Calculated properties

Zn2HfO4 in Imma / DD-r2SCANH / theoretical widest gap near the Fermi level: 4.788 eV / theoretical gap between filled and empty levels: 4.788 eV
BaReF6 in R-3m, (11-20) face, 7.5 Å thin film / DFT (PBEsol) / largest spin moment on one atom: 1.654 μB
Ca3Ni4In4 in I-43m, (001) face, 11.5 Å thin film / PET-OMat-S (machine-learned potential) / surface energy: 1.01 J/m2
AgInTe2 in P3m1, (11-20) face, 4.6 Å thin film / DFT-LDA / theoretical band gap: 1.60 eV [lab value: bulk AgInTe2 (I-42d): band gap 0.95 eV (300 K, thermal gap)]
ordered AgHg2In0.5Ga0.5Se4 in Pm / PET-OMat-S (machine-learned potential) / bulk modulus: 43 GPa
EuMgAl3 in F222 / vdW-DF-cx+U+SOC / density of states within about 0.4 eV of the Fermi level: 0.299 states/eV per atom / largest spin moment on one atom: 6.696 μB / largest orbital moment on one atom, in size: 0.047 μB
FeMn4CoPt4 in Amm2 / DFT (PBEsol) / magnetic moment: 1.56 μB/atom
Cr3AgO8 in P-1, neutral Cu_i, 36-atom supercell / HSE12 (remark: doubtful) / theoretical widest gap near the Fermi level: 1.858 eV
PdNi5PtGe4 in P3m1 / r2SCAN+rVV10 / density of states within about 0.4 eV of the Fermi level: 0.520 states/eV per atom
ordered Sc0.4In0.6N in R3m, (11-20) face, 7.0 Å thin film / DFT (PBEsol) / surface energy: 1.53 J/m2
VRu3Si2 in P4/mmm / MACE-MPA-0 (machine-learned potential) / formation energy: -0.57 eV/atom
Ca3AuIn3Si2 in P-62m / optB88-vdW / density of states within about 0.4 eV of the Fermi level: 0.241 states/eV per atom
RbLaSiC4N8 in I-4 / PBE0 / theoretical widest gap near the Fermi level: 6.375 eV / theoretical gap between filled and empty levels: 6.375 eV
ZrAuGa in P63mc, (11-20) face, 8.7 Å thin film / DFT (r2SCAN) / surface energy: 1.88 J/m2
Zr3O2, (10-11) film, about 12 Å thick / HSE03 / theoretical band gap: 0.00 eV
Sc9ZrIn2 in P4/mmm, Hf_Sc (site 2 of 4), 11.1% Hf-doped / DFT (PBEsol) / density of states within about 0.4 eV of the Fermi level: 1.273 states/eV per atom
Ca2AgAu3Ge2S4Se4 in P2 / PET-MAD-S 1.6 (machine-learned potential) / highest zone-centre vibration of the computed cell: 354.3 cm⁻¹
As2O3 in C2, sheet, thickness 1 layer / HSE06+D3 / theoretical smallest direct gap: 5.558 eV [lab value: bulk As2O3 (monoclinic, P21/c): band gap 4.0 eV]
BaCuGa2 in Cmcm / hybrid DFT (HSE06) (remark: doubtful: it includes the strain energy of another functional's geometry) / formation energy: -0.38 eV/atom
Ru2PtAl3 in P4/mmm, (101) face, 11.4 Å thin film / hybrid DFT (HSE06) (remark: doubtful: it includes the strain energy of another functional's geometry) / surface energy: 2.64 J/m2
L10 VPt, (110) face, 13.2 Å thin film / BEEF-vdW / surface energy: 2.56 J/m2
InSbSSe2, sheet / DFT (r2SCAN) / lattice constant a: 3.968 Å / height between the outermost atoms: 6.374 Å
ordered ZrMoSi0.25Ge0.75 in Pm / DFT (r2SCAN) / formation energy: -0.68 eV/atom
SrPtSb in P-6m2, (11-20) face, 6.8 Å thin film / hybrid DFT (HSE06) / work function: 3.87 eV
MnP-type PtGe, (110) face, 9.4 Å thin film / DFT (r2SCAN) / surface energy: 1.33 J/m2
RbLiCd3O4 in Cm, neutral Li-on-Cd antisite (site 3 of 3), 27-atom cell / DFT (r2SCAN) / net spin moment of the cell: 1 μB / largest spin moment on one atom: 0.434 μB
Zr2Pd9Ag in P4/mmm, Zn_Pd (site 3 of 4), 1 in every 18 substituted / DFT (PBEsol) / density of states within about 0.4 eV of the Fermi level: 0.417 states/eV per atom
ordered Ta0.5Nb0.5AlF5 in C2/m / DFT-LDA (remark: doubtful: it includes the strain energy of another functional's geometry) / formation energy: -2.79 eV/atom
orthorhombic perovskite CsPbCl3 / DFT (r2SCAN) / volume: 33.7 Å³/atom [lab value: CsPbCl3 (Pm-3m): volume 35.22 Å³/atom (diffraction)]
TiSnTaS6 in Cm / DFT-LDA (remark: doubtful: it includes the strain energy of another functional's geometry) / formation energy: -1.02 eV/atom
ordered In0.5Al0.5N in Pna21, (010) face, 6.6 Å thin film / hybrid DFT (HSE06) / electron affinity: 3.74 eV
Sr3Mg2Au4Ga2 in P-3m1, neutral Ga_Mg, 33 atoms per supercell, pure elements as reference / DFT (PBEsol) / formation energy: 0.15 eV